| Crystal | Space group | System | Method | Volume [Å³ per atom] | expt. |
|---|---|---|---|---|---|
| BiCuCoSn | P3m1, no. 156 | - | r²SCAN | 18.7 | - |
| SrZnH4 | P4/mmm, no. 123 | - | MACE-MPA-0 (machine-learned potential) | 11.6 | - |
| ordered In0.5Ga0.5N | P3m1, no. 156 | -1.5% strain applied along the [1-100] axis | PET-MAD-S 1.6 (machine-learned potential) | 13.3 | - |
| YGaN2 | P3m1, no. 156 | - | r²SCAN | 14.8 | - |
| NbWTi2O8 | Cm | +1% biaxial strain in the (001) plane | PBEsol | 12.4 | - |
| Tb8MnTl3 | P63mc, no. 186 | - | PBE | 28.0 | - |
| Pb2TaSnO6 | Fm-3m, no. 225 | - | PBEsol | 13.6 | - |
| rock-salt SrTe | Fm-3m | - | PBEsol | 36.2 | - |
| GaSb | - | - | PBE | 30.0 | - |
| cubic SrTiO3 | - | +0.8% strain applied along the [111] axis | PBE | 12.2 | unstrained SrTiO3 (Pm-3m): volume = 11.91 Å³/atom (diffraction) |
| TlAlAs2 | P4/mmm, no. 123 | pressurized to 3 GPa | PBE+D3(BJ) | 20.3 | - |
| Pd | - | - | PBEsol | 14.6 | volume = 14.71 Å³/atom (diffraction) |
| rock salt CdTe | - | - | PBE | 28.8 | CdTe (F-43m): volume = 34.01 Å³/atom (diffraction) |
| Ba2TiSnO6 | Fm-3m, no. 225 | -2.4% (001) biaxial strain | PBEsol | 12.8 | - |
| NaLiTa2O6 | Pmm2, no. 25 | - | PBEsol | 12.3 | - |
| TaWMo3P5 | P3m1 | -1.6% biaxial strain in the (10-10) plane | PET-MAD-S 1.6 (machine-learned potential) | 14.4 | - |
| Pb3S2Se | I4/mmm, no. 139 | - | PBEsol | 26.6 | - |
| Mg2ZnO3 | P-3m1, no. 164 | +1.2% (0001) biaxial strain | PBEsol | 9.6 | - |
| YAl7N8 | P4/mmm, no. 123 | - | PBEsol | 9.3 | - |
| AgIn2 | R3m, no. 160 | pressurized to 1.5 GPa | PET-MAD-S 1.6 (machine-learned potential) | 22.0 | AgIn2 (I4/mcm) at ambient pressure: volume = 22.17 Å³/atom (diffraction) |
| CoPd | P-6m2, no. 187 | - | PBEsol | 12.8 | - |
| ordered Hg0.25Zn0.75S | Pm, no. 6 | +3% (010) biaxial strain | PBEsol | 21.3 | - |
| BaTlSiH | P3m1, no. 156 | - | PBE | 24.5 | - |
| V9GaGeSi | Pmm2 | - | PBE | 13.4 | - |
| TaPtS4 | P2/m, no. 10 | pressurized to 2 GPa | LDA | 17.6 | - |
| Pb4CdSnTe6 | P-3m1, no. 164 | - | MACE-MPA-0 (machine-learned potential) | 33.8 | - |
| InN | - | - | PET-OMat-S+D3(BJ) (machine-learned potential) | 15.7 | volume = 15.39 Å³/atom (diffraction) |
| AlB6N7 | Fmm2, no. 42 | - | GFN1-xTB (tight binding) | 10.2 | - |
| MgZn2O3 | Cmc21, no. 36 | - | PBEsol | 11.9 | - |
| ordered Hf0.5Zr0.5Se2 | R-3m, no. 166 | - | PBE | 22.7 | - |
| Zn2InFeO5 | P63/mmc, no. 194 | - | PBE+U | 12.4 | - |
| ordered Mg0.5Zn0.5Te | P3m1, no. 156 | - | PBE | 31.9 | - |